LiCsSe (P4/nmm) / PET-OMat-S+D3(BJ) (machine-learned potential) / GH: 14.14 GPa / Young's modulus (Voigt–Reuss–Hill average): 34.77 GPa / elastic stiffness constant C11: 39.66 GPa / elastic stiffness constant C12: 13.38 GPa / elastic stiffness constant C13: 14.43 GPa / elastic stiffness constant C33: 30.41 GPa
α-SrSiO3 (C2/c) / rigid-ion Morse (force field) / volume per atom: 15.4 Å³ per atom [lab value: volume = 14.87 Å³/atom (293 K, diffraction)]
AlBiTe3 (P2_1/m) / DFT (r2SCAN) / hole conductivity effective mass (directional harmonic mean): 0.636 m_e
AlInCaGe2 (P3m1) / PET-OMAD-S (machine-learned potential) (remark: without LO-TO splitting) / highest Γ-point phonon frequency: 265 1/cm